{"compound": "Zn6CdS7", "space_group": "C2", "system": "neutral V_S center (site 1 of 4), periodic cell with 28 atoms", "method": "LDA", "calculated max. energy gap near EF [eV]": 2.133, "calculated energy separation between the highest filled and lowest empty states [eV]": 2.133}
{"compound": "ilmenite-type SnZnO3", "system": "Mn_Sn center, 1 in every 8 substituted", "observed": "undoped SnZnO3 (R-3): optical gap = 3.7 eV (at an unstated temperature, by optical absorption)", "method": "HSE06", "calculated max. energy gap near EF [eV]": 3.546, "calculated energy separation between the highest filled and lowest empty states [eV]": 3.546, "net spin magnetisation per cell [μ_B]": 3, "highest spin moment of any atom [μ_B]": 2.794}
{"compound": "CuK4RbSb2(10-10) slab", "space_group": "R-3m", "system": "8.5-Å-thick slab", "method": "LDA", "remark": "doubtful: it includes the strain energy of another functional's geometry", "γ_surf [J m⁻²]": 0.52}
{"compound": "In2S2Se", "system": "neutral V_Se center in a sheet, periodic cell with 35 atoms", "method": "r²SCAN", "vacuum work function [eV]": 5.25}
{"compound": "Ni8Ru(100) slab", "space_group": "I4/mmm", "system": "11.2-Å-thick slab", "method": "PET-OMat-S (machine-learned potential)", "γ_surf [J m⁻²]": 2.31}
{"compound": "Cu3Ga3Se2Te4", "space_group": "Cc", "system": "neutral Te-on-Se antisite (site 2 of 2), 24-atom cell, from the pure elements", "method": "r2SCAN+rVV10", "ΔEf [eV]": 0.45}
{"compound": "NiZr2S4(010) slab", "space_group": "Cm", "system": "9.1-Å-thick slab", "method": "SG4", "E_vac − E_CBM [eV]": 4.35}
{"compound": "Zn5Se2Te3(100) slab", "space_group": "Imm2", "system": "4.2-Å-thick slab", "method": "HSE12+SOC", "E_vac − E_CBM [eV]": 2.73}
{"compound": "IrMn2Si", "space_group": "F-43m", "method": "PBEsol", "volume per atom [Å3/atom]": 12.0}
{"compound": "Ni3Pd2", "space_group": "Pm", "method": "r²SCAN", "magnetization M [μB per atom]": 0.62}
{"compound": "vacancy-ordered double perovskite SnCs2Br6", "method": "PBE0@PBE", "calculated E_gap [eV]": 3.23}
{"compound": "Au4Pd5Mg4", "space_group": "C2/m", "method": "TM", "remark": "doubtful: it includes the strain energy of another functional's geometry", "enthalpy of formation [eV/atom]": -0.46}
{"compound": "MgCa4", "space_group": "I4/m", "system": "neutral V_Mg center, 25-atom host supercell, Ca-rich regime", "method": "PBEsol", "ΔEf [eV]": 0.61}
{"compound": "Mg3RhPt2", "space_group": "P-3m1", "method": "LDA", "remark": "doubtful: it includes the strain energy of another functional's geometry", "enthalpy of formation [eV/atom]": -0.75}
{"compound": "chalcopyrite ZnGeAs2", "system": "Ga_Ge center, 1 in every 10 substituted", "method": "PET-MAD-S 1.6 (machine-learned potential)", "energy of substitution [eV]": -0.52}
{"compound": "Rh4PtGa5", "space_group": "P4/mmm", "method": "r²SCAN", "electronic DOS in a window of about ±0.4 eV centered on the Fermi energy [states/eV per atom]": 0.322}
{"compound": "InAlRhIrFe2Hf2", "space_group": "I2_12_12_1", "method": "TPSS", "remark": "doubtful: it includes the strain energy of another functional's geometry", "enthalpy of formation [eV/atom]": -0.59}
{"compound": "HfCs2Cl4Br2(100) slab", "space_group": "C2/m", "system": "12.7-Å-thick slab", "method": "PBEsol", "γ_surf [J m⁻²]": 0.10}
{"compound": "TlFe2S2", "space_group": "I4/mmm", "system": "neutral H_i center, periodic cell with 25 atoms", "method": "TM", "electronic DOS in a window of about ±0.4 eV centered on the Fermi energy [states/eV per atom]": 0.527}
{"compound": "GaNi2GeO6", "space_group": "R3", "system": "Fe_Ga center, 1 in every 4 substituted", "method": "r²SCAN", "lattice parameter along the a axis [Å]": 4.937, "c lattice constant [Å]": 13.38, "mean dopant–neighbour distance over the 6 closest atoms [Å]": 2.035, "relative change in volume per atom [%]": 0.395}
{"compound": "In4Ga3P3Sb4", "space_group": "P1", "system": "Al substituting for In (site 2 of 4), 1 in 8", "method": "r²SCAN", "energy of substitution [eV]": -0.24}
{"compound": "Ni4Mg3P4", "space_group": "C2/m", "system": "Co_Ni center, 1 in every 12 substituted", "method": "LDA", "electronic DOS in a window of about ±0.4 eV centered on the Fermi energy [states/eV per atom]": 0.437}
{"compound": "K2H6SnO6", "space_group": "R-3", "method": "M06-SX", "calculated max. energy gap near EF [eV]": 6.144, "calculated energy separation between the highest filled and lowest empty states [eV]": 6.144}
{"compound": "SnGa5P2As2Sb2", "space_group": "Cm", "system": "mid pair", "method": "PBEsol", "remark": "doubtful", "E(pair) − E(isolated defects) [eV]": -0.018}
{"compound": "NiLa2S(001) slab", "space_group": "Cmcm", "system": "8.2-Å-thick slab", "method": "r²SCAN", "remark": "doubtful: it includes the strain energy of another functional's geometry", "γ_surf [J m⁻²]": 1.05}
{"compound": "Sr2MnGe2OS6", "space_group": "P-421m", "system": "In substituting for Ge, 1 in 8", "method": "PBEsol", "remark": "not the ground state", "net spin magnetisation per cell [μ_B]": 19, "highest spin moment of any atom [μ_B]": 3.965}
{"compound": "Pt4Ti3ZrSi4", "space_group": "Pm", "system": "neutral V_Ti center (site 2 of 3), 24-atom supercell, referenced to the pure elements", "method": "optB88-vdW", "remark": "doubtful: it includes the strain energy of another functional's geometry", "ΔEf [eV]": 2.83}
{"compound": "FeTa2K3O9", "space_group": "P-3m1", "system": "neutral V_K center (site 2 of 2), 30-atom supercell, referenced to the pure elements", "method": "HSE06", "remark": "doubtful: it includes the strain energy of another functional's geometry", "ΔEf [eV]": 4.93}
{"compound": "AgTaS2(10-10) slab", "space_group": "P6_3/mmc", "system": "5.7-Å-thick slab", "method": "r2SCAN+D3(BJ)-ATM", "calculated E_gap [eV]": 0.00}
{"compound": "TiHf3N4", "space_group": "C2/m", "system": "neutral V_Hf center (site 3 of 4), periodic cell with 48 atoms", "method": "r2SCAN+rVV10", "electronic DOS in a window of about ±0.4 eV centered on the Fermi energy [states/eV per atom]": 0.308}
{"compound": "Mo3W4", "space_group": "R3m", "method": "PET-OMat-S (machine-learned potential)", "enthalpy of formation [eV/atom]": -0.01}
{"compound": "lisiguangite (BiPtCuS3)", "method": "r²SCAN", "enthalpy of formation [eV/atom]": -0.48}